Simulation summary

## Zn3SSeTe (#156)
hybrid DFT (HSE06) results
calculated band gap: 1.32 eV

## gallium phosphide GaP (#225), cell parameters taken from InP
GFN1-xTB (tight binding) results
bulk modulus: 58 GPa
measured: unstrained GaP (zincblende, F-43m): bulk modulus 87.4 GPa (EXAFS)

## paraguanajuatite (Bi2Se3)
MACE-MPA-0+D3(BJ) (machine-learned potential) results
lowest optical phonon at the zone centre (negative if imaginary): 42.53 cm⁻¹

## scandium phosphide ScP (#194)
MACE-MPA-0 (machine-learned potential) results
energy of formation: -1.45 eV/atom
measured: ScP (Fm-3m): formation enthalpy -343 kJ/mol (298 K, Knudsen effusion at 1767-2209 K)

## NiCoSi2As2 (#160)
DFT (r2SCAN) results
remark: doubtful: it includes the strain energy of another functional's geometry
energy of formation: -0.09 eV/atom

## scandium niobium carbide ScNbC2 (#166), +1% isotropic strain within the (0001) plane
DFT (PBE) results
density of states at the Fermi level: 0.157 states/eV per atom
mean Fermi velocity: 5.397 10⁵ m/s
energy relative to the unstrained cell: 3.556 meV/atom
mean in-plane stress, positive in tension: 4.735 GPa

## zinc selenide ZnSe (#194)
SevenNet-l3i5 (machine-learned potential) results
volume: 19.4 Å³/atom
measured: ZnSe (F-43m): volume 22.76 Å³/atom (diffraction)

## platinum cobalt nickel silicide Pt2CoNiSi8 (#160)
RPBE results
density of states within about 0.4 eV of the Fermi level: 0.222 states/eV per atom

## SnGeO4 (#113)
DFT (r2SCAN) results
mean electron mass: 0.22 m_e

## AlGa5P3As3 (#25), +2% uniaxial deformation along [001]
PET-OMat-S (machine-learned potential) results
energy relative to the unstrained cell: 2.249 meV/atom
uniaxial stress, positive in tension: 1.649 GPa

## hafnium titanium tantalum oxide HfTi2TaO8 (#44)
r2SCAN+rVV10 results
density of states within about 0.4 eV of the Fermi level: 0.278 states/eV per atom
spin polarisation near the Fermi level: 74.55 %
largest spin moment on one atom: 0.521 μB

## zirconium palladium silicide ZrPdSi2 (#26)
PET-MAD-S 1.6 (machine-learned potential) results
energy of formation: -0.51 eV/atom